crystal & symmetry & case & method & remark & result & measured \\
\hline
WNi$_3$Cu$_2$ & P4/mmm, #123 & - & r²SCAN & - & mean density of states in a window of roughly ±0.2 eV centred on E$_F$ 0.758 states/eV per atom; polarization-averaged intraband plasma energy 4.919 eV; intraband plasma frequency ω$_p$ (E ∥ ab) 5.046 eV; ħω_p,c 4.655 eV; directionally averaged resistivity–mean free path product 8.836 10⁻¹⁶ Ω m²; ρ$_{0λ}$ within the basal plane 8.579 10⁻¹⁶ Ω m² & - \\
AuIn$_3$As$_2$Te$_2$ & P$\bar{4}$m2, #115 & - & LC-ωPBE & - & mean atomic volume 29.1 Å³ per atom & - \\
Sr$_2$AuP & Fm$\bar{3}$m, #225 & - & SOGGA11 & doubtful & static dielectric constant ε$_0$ 44.2 & - \\
Ta & Im$\bar{3}$m, #229 & [111] axis strained uniaxially by +1.2% & WC & - & ρ$_{0λ}$ within the basal plane 4.216 10⁻¹⁶ Ω m²; ρλ along the c-axis 4.188 10⁻¹⁶ Ω m² & - \\
Co2AlGe2 & P-3m1 & +1% biaxial strain in the (0001) plane & r²SCAN & - & mean atomic volume 13.4 Å³ per atom & - \\
PtAg & P-3m1 & on the lattice of AuAg & r²SCAN & - & calculated energy gap 0.00 eV & - \\
Ba$_2$AuAs & Fm$\bar{3}$m, #225 & - & PBEsol+D3(BJ) & - & formation energy from the elements -0.95 eV/atom & - \\
antifluorite Na2S & Fm-3m & - & GGA-PBEsol & - & mean atomic volume 22.8 Å³ per atom & volume 23.39 Å³/atom (diffraction) \\
KAg$_2$PTe$_4$ & I$\bar{4}$2m, #121 & - & HSE & - & mass per unit volume 5.016 g/cm^3; average nearest-neighbor distance 2.689 Å; cell parameter a 7.369 Å; cell parameter along the c axis 9.707 Å; average first-shell bond length around the Te site 2.460 Å & - \\
MnAg2AuS4 & I-42m & -0.5% biaxial strain in the (001) plane & r2SCAN+rVV10 & - & mean density of states in a window of roughly ±0.2 eV centred on E$_F$ 0.481 states/eV per atom; DOS spin polarization near E$_F$ 51.99 %; largest local spin magnetic moment μ$_{spin}$ 3.006 Bohr magnetons; energy relative to the unstrained structure 0.079 meV atom⁻¹; average in-plane stress (tensile positive) -0.131 GPa & - \\
CaPtSn & P4/nmm & - & vdW-DF3-opt2 & without LO-TO splitting & highest-frequency Γ mode without LO–TO splitting 200 1/cm & - \\
NaAgAl$_2$S$_4$ & I$\bar{4}$, #82 & biaxial ε$_∥$ = +1%, (001) plane & HISS & - & lowest optical phonon frequency at Γ (imaginary shown as negative) 65.25 1/cm & - \\
Ir$_3$Ga$_2$B & Pmm2, #25 & - & HSE & - & formation energy from the elements -0.48 eV/atom & - \\
CaLa$_2$ZrO$_6$ & R3, #146 & - & GGA-PBEsol & - & θ$_D$ from elastic constants 422.2 K & - \\
ScPtCu$_2$ & P4/mmm, #123 & pressurized to 10 GPa & r²SCAN & - & lowest optical phonon frequency at Γ (imaginary shown as negative) 143.4 1/cm & - \\
ordered Mg$_{0.5}$Cd$_{0.5}$PbAs$_2$ & I$\bar{4}$, #82 & - & r²SCAN & - & mean atomic volume 29.6 Å³ per atom & - \\
Zr$_2$V$_2$CN & P2/m, #10 & - & r2SCAN+D3(BJ) & without LO-TO splitting & highest-frequency Γ mode without LO–TO splitting 677 1/cm & - \\
Cs4Zn4AsP3 & Imm2 & - & r²SCAN & - & formation energy from the elements -0.54 eV/atom & - \\
Ba2Bi2O5 & Ima2 & - & GGA-PBEsol & - & formation energy from the elements -1.90 eV/atom & - \\
RuPdNi$_2$Ge$_2$ & P4mm, #99 & - & HSE03 & - & mean atomic volume 13.0 Å³ per atom & - \\
HfCo$_2$B$_2$ & I4/mmm, #139 & - & GGA-PBEsol & - & resistivity ρ at 300 K 7.3 uOhm cm & - \\
SrCa$_2$Ga$_4$ & Immm, #71 & biaxial ε$_∥$ = +2.4%, (001) plane & GGA-PBEsol & - & mean density of states in a window of roughly ±0.2 eV centred on E$_F$ 0.604 states/eV per atom; energy relative to the unstrained structure 7.469 meV atom⁻¹; average in-plane stress (tensile positive) 1.714 GPa & - \\
Zr$_2$TaRh$_9$ & P$\bar{3}$m1, #164 & - & PET-OMat-S (machine-learned potential) & - & mean atomic volume 15.2 Å³ per atom & - \\
YZnP & P$\bar{6}$m2, #187 & - & HSE & - & mean atomic volume 18.4 Å³ per atom & - \\
ordered BaTa$_{0.5}$Nb$_{0.5}$O$_3$ & Fm$\bar{3}$m, #225 & - & PET-OMAD-S (machine-learned potential) & - & K$_0$ 183 GPa & - \\
YScAl$_2$N$_4$ & P2/m, #10 & biaxial ε$_∥$ = +1.2%, (001) plane & r²SCAN & - & calculated energy gap 1.06 eV & - \\
ordered NaMg$_{0.5}$Hg$_{0.5}$F$_3$ & R3, #146 & uniaxially strained by +1% along [1$\bar{1}$00], zero transverse strain & HSEsol & - & calculated direct band gap 4.959 eV & - \\
CdGa$_2$O$_4$ & P$\bar{4}$2m, #111 & - & SevenNet-l3i5 (machine-learned potential) & without LO-TO splitting & highest-frequency Γ mode without LO–TO splitting 640 1/cm & - \\
ordered GaMo$_{0.5}$W$_{0.5}$O$_4$F & P$\bar{4}$m2, #115 & [100] axis strained uniaxially by +1.6% & PET-OMat-S+D3(BJ) (machine-learned potential) & - & lowest optical phonon frequency at Γ (imaginary shown as negative) 61.14 1/cm & - \\
ordered InSb$_{0.5}$As$_{0.5}$ & I$\bar{4}$2d, #122 & - & PET-OMAD-S (machine-learned potential) & - & formation energy from the elements -0.13 eV/atom & - \\
LiTlZrF$_6$ & P312, #149 & biaxial ε$_∥$ = -3%, (0001) plane & HSE & - & calculated direct band gap 6.717 eV & - \\
In2C3N6 & C2/m & - & HSE & without LO-TO splitting & highest-frequency Γ mode without LO–TO splitting 2172 1/cm & - \\